Crystal, Space group, Case, Theory, Result, measured
Ge3C, -, "(11-20) film, about 7 Å thick", PBE, lattice constant a 6.182 Å; lattice parameter b 6.309 Å; ⟨dNN⟩ 2.098 Å; out-of-plane distance between the outermost atoms 6.971 Å, -
NbSi₄Ti, "Pmma, orthorhombic", -, PBEsol, lattice constant a 3.568 Å; lattice parameter b 3.520 Å; unit-cell edge length c 13.66 Å; density 4.900 g/cm^3; ⟨dNN⟩ 2.499 Å; smallest interatomic separation 2.400 Å, -
In2Ga5AlN8, Pm, -, PBE, lattice constant a 5.698 Å; lattice parameter b 3.290 Å; unit-cell edge length c 10.79 Å, -
TiSn2NbS8, P3m1, -, PBE+D3(BJ), lattice constant a 3.512 Å; unit-cell edge length c 22.86 Å, -
Mg₃STe₂, "P3m1, trigonal", "chlorine dopant on a tellurium site (Cl(Te)) (site 1 of 2), 1 out of 8", PBEsol, lattice constant a 4.323 Å; unit-cell edge length c 10.75 Å; average distance from the impurity site to the 4 nearest atoms 2.674 Å; relative variation of the volume per atom -1.524 %, -
double perovskite caesium silver indium bromide, -, -, PBEsol, lattice constant a 10.91 Å, "a = 11 Å (cubic double perovskite, powder, XRD)"
KI (potassium iodide), "Immm, orthorhombic", "sulfur dopant on an iodine site (S(I)), doped at 1 in 16, biaxially strained by -2.25% in the (110) plane", PBEsol, lattice constant a 4.849 Å; lattice parameter b 5.003 Å; unit-cell edge length c 6.857 Å; average distance from the impurity site to the 6 nearest atoms 3.336 Å; relative variation of the volume per atom -0.450 %, -
GeSb₂Te₄ (GST-124), "R3m, rhombohedral", -, r²SCAN+rVV10, lattice constant a 4.242 Å; unit-cell edge length c 41.95 Å; density 6.297 g/cm^3; ⟨dNN⟩ 2.965 Å; avg. interlayer spacing 13.98 Å, "GeSb2Te4 (stable, layered, R-3m): density = 6.467 g/cm³ (calculated from lattice parameters)"
ordered Zr₀.₂₅Ti₀.₇₅O₂, "Pm, monoclinic", -, PBEsol, lattice constant a 6.042 Å; lattice parameter b 3.791 Å; unit-cell edge length c 9.184 Å, -
PdTeSe, P3m1, -, PBEsol, lattice constant a 3.902 Å; unit-cell edge length c 4.862 Å, -
MgSeO₄ (magnesium selenate), "Cmcm, orthorhombic", "vanadium dopant on a selenium site, 1 out of 6", PBE, lattice constant a 5.508 Å; lattice parameter b 8.374 Å; unit-cell edge length c 6.674 Å; average distance from the impurity site to the 4 nearest atoms 1.721 Å; relative variation of the volume per atom 0.490 %, -
HAl5O8, P63mc, "Zn substituting for Al (site 1 of 3), 1 in 10", r2SCAN, lattice constant a 5.603 Å; unit-cell edge length c 8.821 Å; average distance from the impurity site to the 6 nearest atoms 1.998 Å; relative variation of the volume per atom 1.784 %, -